DFT results

With DD-RSH-CAM, we obtain for Cd3Mg4S6Se (space group R3m) a calculated VBM–CBM gap of 3.7 eV. With DFT-HSE06, we obtain for Li2ThSnSe4 (space group P2/m) a calculated VBM–CBM gap of 1.3 eV. Calculations on barium aluminum tantalate (space group Fm-3m) with B3LYP yield a calculated VBM–CBM gap of 5.5 eV. Calculations on ordered Cd0.5Zn0.5Te (space group Pmn21) with optB88-vdW yield a calculated VBM–CBM gap of 0.7 eV. With DFT-HSE06, we obtain for Rb2ScInBr6 (space group R-3) a calculated VBM–CBM gap of 3.4 eV. With LDA (VWN), we obtain for Cr2FeAl (space group Pmmm) a calculated VBM–CBM gap of 0.0 eV. With AM05, we obtain for HgMn3STe3 (space group Amm2) (remark: not the ground state) a calculated VBM–CBM gap of 0.0 eV. With sX-LDA, we obtain for KHI2 (space group I4/mcm) a calculated VBM–CBM gap of 4.3 eV. Calculations on ordered AlP0.6As0.4 (space group Imm2) (at p = 1 GPa) with GW (G₀W₀@r²SCAN) yield a calculated VBM–CBM gap of 2.1 eV. As measured, Mg0.5Zn0.5O (alloy, P63mc) has a band gap of 4.5 eV (film). Calculations on ordered Mg0.5Zn0.5O (space group I41/amd) (uniaxial strain ∥ [001]: -2.4%, transverse dimensions constant) with DFT-HSE06 yield a calculated VBM–CBM gap of 4.0 eV. Calculations on Rb2KPdCl6 (space group I4/m) with DFT-r2SCAN yield a calculated VBM–CBM gap of 0.0 eV. Calculations on La3Zn2Sn (space group P4/mmm) (on the lattice of La3Zn2Al) with DFT-HSE06 yield a calculated VBM–CBM gap of 0.0 eV. Calculations on ordered HgS0.5Te0.5 (space group P3m1) (lattice fixed to that of Cd2STe) with DFT-HSE06 yield a calculated VBM–CBM gap of 0.0 eV. Calculations on Ca2As3PN8 (space group P1) with DD-RSH-CAM yield a calculated VBM–CBM gap of 4.8 eV. Calculations on BeZn4SSe4 (space group R3m) with r²SCAN+SOC yield a calculated VBM–CBM gap of 2.1 eV. Calculations on In4AlP3Sb2 (space group Imm2) (at 4 GPa) with DFT-HSE06 yield a calculated VBM–CBM gap of 1.0 eV. With DFT-r2SCAN, we obtain for Pb3Zr2HfO9 (space group P3m1) a calculated VBM–CBM gap of 3.6 eV. With DFT-r2SCAN, we obtain for TiTaN2 (space group Pmmn) (on the lattice of TiMoN2) a calculated VBM–CBM gap of 0.0 eV. With M06-2X, we obtain for ordered Ge0.125Si0.875 (space group Pmm2) a calculated VBM–CBM gap of 2.9 eV. Calculations on HgBeZn2S2Se2 (space group P2) (sheared by +3% between the [001] and [010] axes) with DD-RSH-CAM yield a calculated VBM–CBM gap of 2.5 eV. Calculations on LiZrPtIn (space group F-43m) ((001) plane strained biaxially by -1%) with DFT-HSE06 yield a calculated VBM–CBM gap of 1.5 eV. Calculations on CaAg2In (space group P4/mmm) with DFT-HSE06 yield a calculated VBM–CBM gap of 0.0 eV. Calculations on BePb3S4 (space group C2/m) with DD-r²SCANH yield a calculated VBM–CBM gap of 1.7 eV. Calculations on CaAgI5Br (space group P1) with DFT-HSE06 yield a calculated VBM–CBM gap of 0.0 eV. With DFT (LDA), we obtain for LiIBr2 (space group P63/mmc) a calculated VBM–CBM gap of 0.5 eV. Calculations on KCN (space group Pmmn) with DFT-HSE06 yield a calculated VBM–CBM gap of 6.9 eV. Calculations on MgCdZn2Te4 (space group Cm) with optPBE-vdW yield a calculated VBM–CBM gap of 1.0 eV. With MVS, we obtain for RaSnCl3F3 (space group P1) a calculated VBM–CBM gap of 4.7 eV. In experiments on AlP (F-43m) at ambient pressure, the band gap is 2.42 eV (298 K). With PBEsol+D3(BJ), we obtain for 2H-aluminum phosphide (at p = 6 GPa) a calculated VBM–CBM gap of 1.9 eV. With mTASK, we obtain for zinc orthostannate (space group Cmmm) a calculated VBM–CBM gap of 2.4 eV. With HSEsol, we obtain for Mo2IrRh (space group P4/mmm) a calculated VBM–CBM gap of 0.0 eV. Calculations on LiCdSeI (space group R3m) with GW (G₀W₀@PBE) yield a calculated VBM–CBM gap of 2.5 eV.